Calculated properties

SevenNet-0 (machine-learned potential) predicts that LuAlH$_{6}$ in Fm$\bar{3}$m has a ΔE$_{f}$ of -0.2 eV/atom.
hybrid DFT (HSE06) gives KNaCuS$_{2}$ in Cmc2$_{1}$ (remark: doubtful: it includes the strain energy of another functional's geometry) a ΔE$_{f}$ of -0.7 eV/atom.
SevenNet-l3i5+D3(BJ) (machine-learned potential) predicts that a 2D slab of ordered In$_{0.75}$Ga$_{0.25}$Te has a ΔE$_{f}$ of -0.2 eV/atom.
DFT (r2SCAN) gives LaLu5Nb2O14 in C2/m a ΔE$_{f}$ of -3.6 eV/atom.
DFT (r2SCAN) predicts that Sc$_{3}$Au$_{2}$Cu in P$\bar{3}$m1 has a ΔE$_{f}$ of -0.7 eV/atom.
DFT-LDA predicts that α-BiBO (remark: doubtful: it includes the strain energy of another functional's geometry) has a ΔE$_{f}$ of -2.4 eV/atom.
DFT (r2SCAN) predicts that Ba$_{3}$Al$_{2}$Ge$_{2}$ in Immm has a ΔE$_{f}$ of -0.6 eV/atom.
r2SCAN+rVV10 gives BaOsCoO$_{6}$ in P312 (remark: doubtful: it includes the strain energy of another functional's geometry) a ΔE$_{f}$ of -1.7 eV/atom.
r2SCAN+rVV10 gives NiSi in C2/m a ΔE$_{f}$ of -0.4 eV/atom. Experiment gives NiSi (Pnma) a formation enthalpy of -86.3 kJ/mol.
hybrid DFT (HSE06) predicts that barium iridium trioxide in C2/c (remark: doubtful: it includes the strain energy of another functional's geometry) has a ΔE$_{f}$ of -1.6 eV/atom.
hybrid DFT (HSE06) gives K2HgGeSe4 in I-42m a ΔE$_{f}$ of -0.8 eV/atom.
mBEEF gives V$_{2}$Mo in I4/mmm (remark: doubtful: it includes the strain energy of another functional's geometry) a ΔE$_{f}$ of -0.1 eV/atom.
PET-MAD-S 1.6 (machine-learned potential) gives V3Rh2 in I4/mmm a ΔE$_{f}$ of -0.4 eV/atom.
DFT (PBEsol) predicts that Cu$_{4}$Al$_{4}$TeSe$_{3}$S$_{4}$ in P1 has a ΔE$_{f}$ of -0.7 eV/atom.
MS-PBEl gives AgTaSe2S in Cmc21 (remark: doubtful: it includes the strain energy of another functional's geometry) a ΔE$_{f}$ of -0.5 eV/atom.
SCAN+rVV10 gives RuPdP in F$\bar{4}$3m (remark: doubtful: it includes the strain energy of another functional's geometry) a ΔE$_{f}$ of -0.5 eV/atom.
optB88-vdW predicts that K$_{2}$AgCoH$_{6}$ in P$\bar{3}$m1 (remark: doubtful: it includes the strain energy of another functional's geometry) has a ΔE$_{f}$ of -0.3 eV/atom.
hybrid DFT (HSE06) predicts that VIrCoAl in F$\bar{4}$3m (remark: doubtful: it includes the strain energy of another functional's geometry) has a ΔE$_{f}$ of -0.8 eV/atom.
SG4 predicts that Ti$_{6}$Mo$_{3}$WRh$_{2}$ in I4mm has a ΔE$_{f}$ of -0.3 eV/atom.
DFT (r2SCAN) gives Mo$_{5}$B$_{2}$As in I4/mcm a ΔE$_{f}$ of -0.3 eV/atom.
DFT (r2SCAN) gives a 2D slab of Pb$_{8}$S$_{4}$TeSe$_{3}$ a ΔE$_{f}$ of -0.5 eV/atom.
DFT (PBEsol) predicts that La$_{3}$Ag$_{2}$NiGa$_{3}$ in P$\bar{6}$2m has a ΔE$_{f}$ of -0.5 eV/atom.
DFT (r2SCAN) gives Co$_{2}$AlSi in P4/mmm a ΔE$_{f}$ of -0.5 eV/atom.
DFT-LDA predicts that Cd$_{4}$PbSn$_{3}$S$_{8}$ in Pmm2 (remark: doubtful: it includes the strain energy of another functional's geometry) has a ΔE$_{f}$ of -0.6 eV/atom.
DFT (r2SCAN) gives calcium iridate in Cmcm a ΔE$_{f}$ of -1.9 eV/atom.
hybrid DFT (HSE06) predicts that perovskite yttrium orthoscandate has a ΔE$_{f}$ of -3.7 eV/atom.
r2SCAN+D3(BJ) predicts that In$_{6}$TeS$_{2}$Se$_{3}$ in Cm has a ΔE$_{f}$ of -0.7 eV/atom.
DFT (PBEsol) gives Ti$_{2}$NbZn$_{3}$ in P4/mmm a ΔE$_{f}$ of -0.2 eV/atom.
DFT (r2SCAN) gives FePtNi6 in P-6m2 (remark: doubtful: it includes the strain energy of another functional's geometry) a ΔE$_{f}$ of -0.1 eV/atom.
OFR2 gives TiZnIn$_{2}$ in P4/mmm (remark: doubtful: it includes the strain energy of another functional's geometry) a ΔE$_{f}$ of -0.2 eV/atom.
hybrid DFT (HSE06) gives LaZrCu in Cmcm (remark: doubtful: it includes the strain energy of another functional's geometry) a ΔE$_{f}$ of 0.0 eV/atom.
hybrid DFT (HSE06) gives PdNiIn2 in Fm-3m (remark: doubtful: it includes the strain energy of another functional's geometry) a ΔE$_{f}$ of -0.4 eV/atom.